Computed values

ScRuPdGa (F-43m), 99Ru Mössbauer spectrum
functional: DFT (r2SCAN)
Ru IS vs. Ru metal: -0.57 mm/s
quadrupole coupling eQV_zz at the Ru site: 0.00 mm/s

MnCoGe (P3m1)
functional: DFT (r2SCAN)
net spin moment: 0.00 μ_B/atom
measured: MnCoGe (Pnma): saturation moment per atom = 1.387 μB (polycrystal, 5 K, SQUID magnetometry)

Ca2Cu4Ga3Ge (P-4m2)
functional: DFT (r2SCAN)
remark: metallic, and in good metals electrons carry most of the heat
B/G: 2.86
longitudinal sound velocity v$_{L}$: 4.47 km/s
shear wave velocity: 2.19 km/s
mean acoustic wave velocity: 2.46 km/s
θ$_{D}$: 282 K
minimum lattice thermal conductivity: 0.73 W/(m·K)

Rb$_{2}$K$_{2}$V$_{2}$O$_{7}$ (C2/m)
functional: DFT (r2SCAN)
effective mass of electrons along the crystallographic b axis: 3.6 mₑ
conduction-band effective mass 5° off the bc-plane normal: 4.7 mₑ
electron m* at 5° relative to the c axis: 10 mₑ